rocksalt barium selenide (Fm-3m) by PBE0 -> static k value 12.4; vs measured: static permittivity 10.7
scheelite lithium gadolinium fluoride by r2SCAN+D4, with HSE06's ε∞ -> static k value 7.9
γ-copper(I) iodide by r²SCAN -> static k value 7.0; vs measured: static permittivity 6.5 (experimental value quoted from Hanson et al.)
alpha-sodium molybdate by RPBE -> static k value 7.6; vs measured: static permittivity 4.1 (α, ceramic, at 13.394 GHz, sintered at 660 °C)
triclinic silver dimolybdate by HSE (remark: it relaxed far from the starting structure) -> static k value 14.4; vs measured: static permittivity 13.3 (ceramic, microwave frequency, sintered at 460 °C)
Sr2YTaO6 (strontium yttrium tantalate) (P2_1/c) by BLYP -> static k value 32.4; vs measured: Sr(Y0.5Ta0.5)O3 (alloy, perovskite): static permittivity 28 (ceramic, microwave frequency)
rock-salt CaO (Fm-3m) by r2SCANh -> static k value 13.4; vs measured: static permittivity 11.8 (283 K, at 2 MHz)
jamesonite Pb4FeSb6S14 by r2SCAN+rVV10, with PBEsol+U's ε∞ -> static k value 45.6; vs measured: static permittivity 50 (jamesonite, 295 K, at 24 GHz)
Y3Ga5O12 (Ia-3d) by HSEsol -> static k value 12.0; vs measured: static permittivity 11.56 (ceramic, sintered at 1500 C)
zincblende boron arsenide by revPBE -> static k value 10.0
NaCl-type lithium hydride by DFT-LDA -> static k value 14.4; vs measured: static permittivity 13.2 (298 K, 6Li isotope)
barium neodymium zinc oxide (BaNd2ZnO5) (I4/mcm) by r²SCAN -> static k value 24.7; vs measured: static permittivity 22.6 (ceramic, at 8.9 GHz)
Gd2CuO4 (gadolinium cuprate) (I4/mmm) by PBEsol+U (remark: on the crystal relaxed again in that, with a U of 7 eV on Cu) -> static k value 21.8; vs measured: static permittivity 13.5 (single crystal, in the basal plane, 300 K, infrared reflectance)
chalcostibite copper antimony disulfide (Pnma) by r2SCAN+D4 -> static k value 22.6; vs measured: static permittivity 100 (295 K, at 10 GHz, along chain axis)
barium niobium oxide (Ba5Nb4O15) (P-3m1) by revPBE+D3 -> static k value 83.0; vs measured: static permittivity 39 (ceramic, at microwave frequency)
cubic cadmium indium sulfide by r2SCAN+rVV10 -> static k value 12.3; vs measured: static permittivity 17